formula & space group & system & functional & remark & result & expt. \\
\hline
HfMoCN & R3m & on the lattice of TiMoCN & optB88-vdW & - & density of states within about 0.2 eV of the Fermi level 0.333 states/eV per atom; mean Fermi velocity 5.814 10⁵ m/s & - \\
Hf₃Zr₂C₅ & R3̄m & +5.4% shear strain between [0001] and [1-100] & GGA-PBE & - & density of states within about 0.2 eV of the Fermi level 0.138 states/eV per atom & - \\
PtPdNi2Si4 & Pm & - & GGA-PBEsol & - & density of states within about 0.2 eV of the Fermi level 0.323 states/eV per atom & - \\
Na4AuBiS4 & C2/m & -1.2% uniaxial strain along [010] & GGA-PBEsol & - & density of states within about 0.2 eV of the Fermi level 0.421 states/eV per atom; energy relative to the unstrained cell 0.846 meV/atom; uniaxial stress, positive in tension -0.745 GPa & - \\
RbLiCuBr₄ & I4̄m2 & - & DFT-LDA & - & density of states within about 0.2 eV of the Fermi level 0.412 states/eV per atom & - \\
HfTaSi₄ & Amm2 & - & r2SCAN meta-GGA & - & density of states within about 0.2 eV of the Fermi level 0.406 states/eV per atom & - \\
TaMoSe4 & P2/m & at 1 GPa & rev-vdW-DF2 & - & density of states within about 0.2 eV of the Fermi level 0.535 states/eV per atom & - \\
W₂MoHfSi₅ & Cm & - & GGA-PBEsol & - & density of states within about 0.2 eV of the Fermi level 0.080 states/eV per atom & - \\
FeSe & Fm-3m & - & rev-vdW-DF2 & not the ground state & density of states within about 0.2 eV of the Fermi level 1.930 states/eV per atom; mean Fermi velocity 2.377 10⁵ m/s; spin polarisation near the Fermi level -74.37 %; largest spin moment on one atom 2.772 μB; Drude plasma energy (mean over directions) 6.283 eV; resistivity times mean free path, ρλ (mean over directions) 5.867 10⁻¹⁶ Ω m² & FeSe (P4/nmm): plasma energy = 1.36 eV (roughly, in the basal plane, from two Drude terms together, at 8 and 300 K, by infrared and optical reflectance, on a film) \\
Fe3In2 & R-3m & +1% biaxial strain in the (0001) plane & vdW-DF-C09 & - & density of states within about 0.2 eV of the Fermi level 0.859 states/eV per atom; spin polarisation near the Fermi level -49.07 %; largest spin moment on one atom 2.029 μB & - \\
FePtPdNi & Pmmm & +2% uniaxial strain along [001] & PW91 & - & density of states within about 0.2 eV of the Fermi level 0.849 states/eV per atom; mean Fermi velocity 3.025 10⁵ m/s; spin polarisation near the Fermi level -58.81 %; largest spin moment on one atom 3.227 μB & - \\
Ga₃PAsSb & P3m1 & - & r²SCAN+rVV10 & - & density of states within about 0.2 eV of the Fermi level 0.014 states/eV per atom & - \\
Au₂Bi₂PNCl₂ & R3m & at 3 GPa & r2SCAN meta-GGA & - & density of states within about 0.2 eV of the Fermi level 0.281 states/eV per atom & - \\
Fe₂Co₃Ni₃ & P4mm & - & GGA-PBEsol & - & density of states within about 0.2 eV of the Fermi level 0.812 states/eV per atom; spin polarisation near the Fermi level -52.79 %; largest spin moment on one atom 2.690 μB & - \\
TaMnB₂ & Amm2 & on the lattice of VMnB2 & GGA-PBEsol & - & density of states within about 0.2 eV of the Fermi level 0.517 states/eV per atom; mean Fermi velocity 3.679 10⁵ m/s; spin polarisation near the Fermi level 16.37 %; largest spin moment on one atom 1.054 μB & - \\
SrZrNi₄P₄ & C2/m & at 9 GPa & revPBE & - & density of states within about 0.2 eV of the Fermi level 0.313 states/eV per atom & - \\
BaP₂ & P6/mmm & - & DFT-LDA & - & density of states within about 0.2 eV of the Fermi level 0.455 states/eV per atom & - \\
BaAl₄ & I4/mmm & - & r²SCAN+D4 & - & density of states within about 0.2 eV of the Fermi level 0.243 states/eV per atom & - \\
Hf₂NbTi₂C₅ & Imm2 & +2% biaxial strain in the (001) plane, other dimensions held & r2SCAN meta-GGA & - & density of states within about 0.2 eV of the Fermi level 0.202 states/eV per atom; energy relative to the unstrained cell 17.87 meV/atom; mean in-plane stress, positive in tension 12.21 GPa & - \\
Ni₂ScIn & Fm3̄m & - & r2SCAN meta-GGA & - & density of states within about 0.2 eV of the Fermi level 0.603 states/eV per atom; mean Fermi velocity 5.077 10⁵ m/s & - \\
Ca₂TaSnO₆ & P4/mmm & at 10 GPa & GGA-PBE & - & density of states within about 0.2 eV of the Fermi level 0.378 states/eV per atom & - \\
CrSe (chromium monoselenide) & Fm3̄m & at 3 GPa & GGA-PBEsol & - & density of states within about 0.2 eV of the Fermi level 0.507 states/eV per atom; mean Fermi velocity 6.558 10⁵ m/s; spin polarisation near the Fermi level 57.34 %; shear modulus (Hill average) 45.08 GPa; Young's modulus (Hill average) 115.3 GPa; elastic constant C11 207.3 GPa & - \\
V2SSe2 & P-3m1 & at 1 GPa & DFT-LDA & doubtful & density of states within about 0.2 eV of the Fermi level 1.019 states/eV per atom; spin polarisation near the Fermi level 0.11 % & - \\
MoP & P-6m2 & - & GGA-PBEsol & - & density of states within about 0.2 eV of the Fermi level 0.402 states/eV per atom; mean Fermi velocity 6.070 10⁵ m/s & - \\